Formula; Space group; Case; Functional; Remark; Calculated direct gap Eg,dir [eV]; lab value
Pb₃F₅I; Cmc2₁; at 3 GPa; GGA-PBEsol; -; 3.564; -
KLaTi₂O₆; Amm2; -; GW (G0W0@PBEsol); -; 4.031; -
3R-tungsten(IV) sulfide; -; -; HSE06@PBE; -; 2.516; smallest direct gap = 2.06 eV (3R, 77 K, A exciton transition energy, exciton binding not added)
beta-indium(II) selenide; P6₃/mmc; -; LDA; -; 0.157; band gap = 1.28 eV
ordered Ga₀.₇₅Al₀.₂₅P₀.₅As₀.₅; Cm; uniaxial strain ε = -1.5% along [001]; GGA-PBEsol; -; 1.006; -
ZrSiC₂; P6₃mc; -; GW (G0W0@PBEsol); -; 1.197; -
CaTiO3; Amm2; -; PBE0; -; 5.168; CaTiO3 (orthorhombic perovskite, Pnma): smallest direct gap = 3.5 eV (Gamma-Gamma, approximate)
Cd3Zn3S4Se2; P3m1; -3% biaxial strain in the (0001) plane; HSE06@PBE; -; 1.363; -
rock-salt NaF; Fm-3m; -; LDA; -; 5.718; band gap = 11.5 eV (approximate value)
SnSi₁₁; Cm; -; PBE0@PBE; -; 1.546; -
InGa5P3As3; P3m1; -; LDA; -; 0.225; -
YGa₂N₃; P2₁/m; -; HSE; -; 2.178; -
SiO2; P6322; +1.2% biaxial strain in the (0001) plane; revPBE; -; 6.391; unstrained SiO2 (P42/mnm): optical gap = 8.75 eV (single crystal, 290 K, optical absorption threshold)
Cs₂NaCl₃; P3̄m1; -; HSE06@PBE; -; 6.051; -
zinc blende aluminium nitride; -; +2% biaxial strain parallel to (111); WC; -; 3.592; AlN (F-43m): smallest direct gap = 5.93 eV (film, spectroscopic ellipsometry)
zinc blende cadmium monosulfide; -; +0.75% biaxial strain parallel to (111); GGA-PBEsol; -; 0.954; unstrained CdS (sphalerite, F-43m): band gap = 2.42 eV (298 K)
ordered Hf₀.₅Zr₀.₅S₂; P3̄m1; -0.8% biaxial strain parallel to (0001); GW (G0W0@PBE); -; 2.428; -
CdZn3SSe3; R3m; -2% uniaxial strain along [1-100]; PBE0@PBE; -; 2.756; -
ordered Ga₀.₈Al₀.₂N; I4̄m2; +0.75% biaxial strain parallel to (100); GGA-PBEsol; -; 1.990; Ga0.8Al0.2N (alloy, P63mc): optical gap = 3.88 eV (film, 298 K, n-type, on sapphire, transmission cut-off near 320 nm, optical transmission)
YAgO₂; P6₃/mmc; -; HSE03; -; 4.009; -
Ba2ZrSnO6; Fm-3m; +2.4% shear strain between [001] and [110]; r²SCAN; -; 4.826; unstrained BaZr0.5Sn0.5O3 (alloy, Pm-3m): band gap = 4.2 eV (UV-vis diffuse reflectance at room temperature)
tin(II) oxide; Pmn2₁; at 2 GPa; LDA (VWN); -; 1.806; SnO (P4/nmm) at ambient pressure: smallest direct gap = 2.27 eV
wurtzite gallium mononitride; P6₃mc; +2.4% biaxial strain parallel to (112̄0), zero out-of-plane strain; PBE0@PBE; -; 3.078; unstrained GaN (wurtzite, P63mc): band gap = 3.4 eV (optical)
ordered Si₀.₅Ge₀.₅; Imm2; -; GGA-PBEsol; -; 0.319; -
lithium indium disulfide; Pna2₁; -; GGA-PBE; -; 2.202; band gap = 3.57 eV (orthorhombic)
LiCH₃S₃; Pna2₁; -; HSE06@PBE; -; 3.679; -
In2AlPAs2; Cm; +1.6% uniaxial strain along [010]; PBE+D3(BJ); -; 0.859; -
Pb2AlTaO6; P4/mmm; +1% biaxial strain in the (001) plane; GW (G0W0@PBE); -; 2.674; -
orthorhombic indium(II) sulfide; -; -2.25% biaxial strain parallel to (001), zero out-of-plane strain; r²SCAN; -; 1.760; unstrained InS (orthorhombic, Pnnm): smallest direct gap = 2.58 eV (single crystal, 10 K, optical absorption)
ordered In₀.₅Al₀.₅N; R3̄m; +1% biaxial strain parallel to (0001), zero out-of-plane strain; HSE06@PBE; -; 3.327; In0.5Al0.5N (alloy, wurtzite, P63mc): optical gap = 2.56 eV (film, sputtered on sapphire, degenerate n-type 10^20-10^21 cm-3, Burstein-Moss shifted)
ordered PbHf₀.₅Ti₀.₅O₃; R3m; -; HSE; doubtful: the step to a band edge, which was taken from another method's bands, may not hold here; 4.311; -
BaCa₂Ti₃O₉; Cmmm; -; LDA; -; 1.994; -